DFT results

formula, space group, system, functional, remark, result, expt.
NbMoN2, P-6m2, -, DFT (r2SCAN), -, lattice constant a 2.890 Å; lattice constant c 11.51 Å; ρ_calc 8.652 g/cm^3; avg. NN distance rNN 2.198 Å; shortest Nb–X distance (X in the first shell) 2.222 Å; longest Nb bond length in the first coordination shell 2.223 Å, -
Li₃SrAlTe₄, P4̄3m, +2% biaxial strain in the (001) plane, DFT (PBE), -, effective mass of electrons 0.31 m_0, -
Li₂NbOF₅, P3₁, -, DFT (LDA), -, hole effective mass mh* harmonically averaged over directions 3.223 m_0, -
Sr2FeNbO6, P4/mmm, -, DFT (r2SCAN), -, DOS within ~0.2 eV of EF 0.139 states/eV per atom; spin polarisation in the vicinity of the Fermi level -49.54 %; highest spin moment of any atom 4.017 μB, -
Hf₂TiN₃, I4/mmm, -, DFT (PBE), doubtful, DOS within ~0.2 eV of EF 0.351 states/eV per atom, -
MgZnGe₂O₆, R3, +0.8% uniaxial strain along [0001], SevenNet-0 (machine-learned potential), -, volume 10 Å³ per atom, -
CoPd, P6̄m2, "+2.4% uniaxial strain along [11-20], other dimensions held", DFT (LDA), -, DOS within ~0.2 eV of EF 1.094 states/eV per atom; mean Fermi speed 3.126 10⁵ m/s; spin polarisation in the vicinity of the Fermi level -73.94 %; highest spin moment of any atom 1.907 μB, "unstrained CoPd (alloy, Fm-3m): ordered moment = 2 μB (for Co, neutron diffuse scattering)"
Ti₂S₃Se, -, "2D slab, -1% uniaxial strain along a shortest lattice vector", GFN1-xTB (tight binding), -, "energy relative to the unstrained structure 0.549 meV atom⁻¹; σ2D (uniaxial, tensile positive) -0.487 N/m", -
WS₂, P6₃/mmc, -0.8% biaxial strain in the (0001) plane, PBE+D3(BJ), without LO-TO splitting, maximum zone-center phonon frequency (no LO-TO splitting) 442 cm⁻¹, "WS2 (P63/mmc): highest zone-centre phonon = 438 cm⁻¹ (at 300 K, by infrared reflectance, on a pressed pellet)"
In₆P₃As₂Sb, P1, -, PBEsol+D3, -, volume 28 Å³ per atom, -
NbMoReWS₈, Pmm2, -, r²SCAN+D3(BJ), -, volume 18 Å³ per atom, -
PdNiSn₈, C222, -, MACE-MPA-0 (machine-learned potential), without LO-TO splitting, maximum zone-center phonon frequency (no LO-TO splitting) 160 cm⁻¹, -
InSe, -, "sheet, -1.5% biaxial strain in its plane", HSE06@PBE, -, calculated minimum vertical band gap 2.782 eV, -
SrAl₂HfO₆, R32, -, DFT (PBEsol), -, lattice constant a 5.269 Å; lattice constant c 12.74 Å; ρ_calc 6.765 g/cm^3; avg. NN distance rNN 1.958 Å, -
W₄C₃Si₅, Cm, -, DFT (PBE), -, volume 12 Å³ per atom, -
WPb₂, P6₂22, at 0.5 GPa, DFT (PBE), -, relative volume variation -0.552 %, -